We ran rSCAN on tetragonal MnFe₃ (P4/mmm) ((110)-plane biaxial strain: +1%) and found that its calculated Eg is 0.00 eV.
We ran PBE+D3 on WZ InP (pressure: 3 GPa) and found that its calculated Eg is 0.85 eV. When InP (P63mc) is measured, the band gap is 1.42 eV (nanostructure, 300 K, photoluminescence).
When hexagonal AsVSe₄ (P6̄m2) is calculated with LDA, the calculated Eg is 0.00 eV.
When rhombohedral Na₂Li₂TeSe (R3m) is calculated with GW (G0W0 from PBE), the calculated Eg is 3.62 eV.
We ran HSEsol on tetragonal CuIn₅Se₈ (P4̄2m) and found that its calculated Eg is 1.02 eV. Experimentally, CuIn5Se8 (P-42m) has a band gap of 1.32 eV (film).
We ran optB88-vdW on orthorhombic HfVRe (Imma) and found that its calculated Eg is 0.00 eV.
When h-BN (P63/mmc) (+1.5% uniaxial strain along [0001]) is calculated with HSE06@PBE, the calculated Eg is 4.87 eV. When unstrained BN (hexagonal, P63/mmc) is measured, the band gap is 6.4 eV (approximate).
When monoclinic FeAsS (P2₁/c) is calculated with LDA, the calculated Eg is 0.75 eV. When it is measured, the band gap is 0.78 eV.
When PbZnTe2 (P-4m2) is calculated with GW (G0W0 from PBE), the calculated Eg is 0.71 eV.
We ran GFN1-xTB (tight binding) on trigonal ordered Sn₀.₅Si₄.₅C (P3) and found that its calculated Eg is 0.69 eV.
We ran PBE on orthorhombic Ti₂VMoSi₈ (C222) (under +6.75% shear between [100] and [001]) and found that its calculated Eg is 0.00 eV.
We ran revPBE on tetragonal NaYSi₂O₆ (P4/mmm) (pressure: 4 GPa) and found that its calculated Eg is 4.40 eV.